When Gd2Pd2Cd (space group P4/mbm) is calculated with r2SCAN, the rigidity modulus is 29 GPa and the Young modulus is 79 GPa.
When NbAl31Bi16Sb16 (space group C2) is calculated with r2SCAN+rVV10 (remark: the magnetic order is undecided), the total magnetic moment per atom is 0.03 Bohr magnetons per atom.
When Ba2La2Se5 (space group Cmcm) is calculated with HSE06, the theoretical E_g (direct) is 2.29 eV and the theoretical electronic band gap E_g with SOC included is 2.13 eV.
When a neutral vacancy on the Mo sublattice in Zr2MoO6 (space group P-1) (molybdenum-rich environment) is calculated with r2SCAN+U, the E_f is 4.40 eV.
When Y3Au3Bi4 (space group I-43d) is calculated with r2SCAN, the mean atomic volume is 25.9 A^3/atom.
When AgCu7Ga8O16 (space group P1) is calculated with r2SCAN, the total magnetic moment per atom is 0.00 Bohr magnetons per atom.
When Mn2Co3Si (space group Cmmm) is calculated with r2SCAN, the largest local moment is 3.30 μB, the saturation magnetic polarisation J_s is 1.59 T, the spin polarization ratio at the Fermi energy (absolute value) is 71 % and the min(E_non-FM) − E_FM is 41 meV per magnetic atom.
When Hf4ZrN6(001) surface (space group Cmcm) is calculated with the study of adsorption in HSE06 (starting from r2SCAN's structures), the adsorption energy E_ads of CO calculated with the HSE06 hybrid functional is -0.743 eV.
When Ag7Cd4SnGe4S16 (space group P1) is calculated with r2SCANh, the largest local moment is 0.15 μB, the saturation magnetic polarisation J_s is 0.00 T and the min(E_non-FM) − E_FM is -4 meV per magnetic atom.
We ran r2SCAN on a single iridium impurity atom in ordered W0.875Mo0.125 (space group Im-3m) and found that its enthalpy of solution of Ir is 0.74 eV, its ΔH_sol(Ir) at saturation is 1.40 eV and its change in supercell volume due to one Ir atom is -1.4 Å³.
We ran r2SCAN+rVV10 on Ge8Se7S (space group P-1) and found that its theoretical energy gap is 1.07 eV.
We ran TASK on ordered Hg0.5Zn0.5O (space group R-3m) and found that its theoretical E_g^dir − E_g (TASK) is 0.05 eV.
Measurements on Na2Ca2(CO3)3 (Amm2) find an optical gap of 6.05 eV (powder, UV cutoff edge in diffuse reflectance). When shortite Na2Ca2(CO3)3 is calculated with G₀W₀@r2SCAN, the theoretical G₀W₀ gap is 8.22 eV.
We ran an optimally tuned hybrid (PBE-based, with a spin-orbit correction) on B2AsP (space group I-42d) and found that its theoretical E_g,dir − E_g,fund (OT hybrid functional) is 0.19 eV.
We ran HSE06 on RbInTe2 (space group I-42d) and found that its theoretical E_g (direct) is 1.85 eV and its theoretical electronic band gap E_g with SOC included is 1.70 eV.
We ran HSE06 on HfTeO5 (space group C2/c) and found that its theoretical E_g (direct) is 4.14 eV.
We ran the study of a defect (r2SCAN, against HSE06's band edges) on In at the Sn position in Sn5W8O22 (space group P63/m) and found that its E_f(defect) at E_F = (E_V + E_C)/2 for the most favorable chemical potentials is 0.77 eV.
When HfMnGe2 (space group Pbam) is calculated with r2SCAN, the total magnetic moment per atom is 0.00 Bohr magnetons per atom.
When Rh7Sb (space group Fm-3m) is calculated with r2SCAN, the ρ is 12.14 g/cm³, the energy above the convex hull of competing phases is 18 meV/atom, the energy of cohesion is 5.20 eV per atom and the DOS at E_F is 1.03 per eV per atom.
When SrCa5O6 (space group C2/m) is calculated with r2SCAN, the formation enthalpy is -3.17 eV per atom.
Experimentally, MnFe2O4 (Fd-3m) has a saturation moment per atom of 0.714 μB (spinel, 0 K). When spinel MnFe2O4 (space group Fd-3m) is calculated with r2SCAN+U, the total magnetic moment per atom is 0.71 Bohr magnetons per atom.
When Ti9O2N4 (space group C2/m) is calculated with r2SCAN, the formation enthalpy is -1.85 eV per atom.
When Cu4Zn3Ga2 (space group R-3m) is calculated with r2SCAN+rVV10, the incompressibility is 120 GPa.
When ScCo47Ga16 (space group Fmm2) is calculated with r2SCAN, the mean atomic volume is 11.6 A^3/atom.